{"formula": "α-P₄S₃", "xc": "r²SCAN+rVV10", "lattice constant a [Å]": 10.435, "b lattice parameter [Å]": 9.567, "c-axis length [Å]": 13.736, "measured": "a = 10.456, b = 9.548, c = 13.625 Å (diffraction, on the paper's own axes)"}
{"formula": "TlCr5Se8", "sg": "C2/m", "xc": "revTPSS", "lattice constant a [Å]": 18.551, "b lattice parameter [Å]": 3.617, "c-axis length [Å]": 8.829, "∠(a, c) [°]": 104.78, "measured": "a = 18.699, b = 3.594, c = 8.942 Å (diffraction, on the paper's own axes)"}
{"formula": "rock-salt YbSe", "sg": "Fm-3m", "xc": "RPBE", "lattice constant a [Å]": 5.957, "measured": "a = 5.932 Å (diffraction)"}
{"formula": "CuAl2-type Mn₂B", "xc": "LAK", "lattice constant a [Å]": 5.345, "c-axis length [Å]": 4.351, "measured": "a = 5.15, c = 4.21 Å (CuAl2 type (C16))"}
{"formula": "D022 TaAl₃", "xc": "DFT-r2SCAN", "lattice constant a [Å]": 3.838, "c-axis length [Å]": 8.511, "measured": "a = 3.842, c = 8.553 Å (diffraction)"}
{"formula": "Cu₂ZnSnS₄", "sg": "I4̄, no. 82", "xc": "vdW-DF3-opt2", "lattice constant a [Å]": 5.428, "c-axis length [Å]": 10.851, "measured": "a = 5.434, c = 10.838 Å (single crystal, off-stoichiometric, Cu/(Zn+Sn)=0.99, Zn/Sn=0.90)"}
{"formula": "EuAuSb", "sg": "P63/mmc", "xc": "r²SCAN+D3", "lattice constant a [Å]": 4.679, "c-axis length [Å]": 8.292, "measured": "a = 4.671 Å (X-ray diffraction)"}
{"formula": "RbClO3", "sg": "R3m", "xc": "HSE06+D3", "lattice constant a [Å]": 6.022, "c-axis length [Å]": 8.130, "measured": "a = 6.092, c = 8.129 Å (KBrO3 type)"}
{"formula": "Cs2TlAgBr6", "sg": "Fm-3m", "xc": "MS2", "lattice constant a [Å]": 11.121, "measured": "a = 11.08 Å"}
{"formula": "rock salt ThC", "xc": "vdW-DF-cx", "lattice constant a [Å]": 5.312, "measured": "a = 5.346 Å (fcc)"}
{"formula": "CeCu₂Si₂", "sg": "I4/mmm, no. 139", "xc": "DFT (LDA)", "lattice constant a [Å]": 4.005, "c-axis length [Å]": 9.596, "measured": "a = 4.1, c = 9.91 Å (X-ray powder diffraction)"}
{"formula": "Sr₂SnSe₅", "sg": "P2₁2₁2, no. 18", "xc": "PBE0", "lattice constant a [Å]": 12.124, "b lattice parameter [Å]": 16.731, "c-axis length [Å]": 8.732, "measured": "a = 12.028, b = 16.541, c = 8.611 Å (293 K, diffraction, on the paper's own axes)"}